Simulation summary

* barium lanthanum oxide (BaLaO) [P4/nmm, no. 129]: r2SCAN+rVV10 ΔHf -2.03 eV/atom
* hafnium aluminum germanide (Hf₂AlGe₃) [Amm2, no. 38]: r²SCAN ΔHf -0.47 eV/atom
* ScSb [P63/mmc]: r2SCAN+rVV10 ΔHf -1.13 eV/atom [experimental value: ScSb (Fm-3m): formation enthalpy = -224 kJ/mol, or -1.161 eV/atom (298 K, direct synthesis calorimetry)]
* β-vanadium(V) oxide [P2₁/m, no. 11]: HSE06+D3 ΔHf -2.23 eV/atom [experimental value: V2O5 (Pmmn): formation enthalpy = -370.6 kcal/mol (298.15 K)]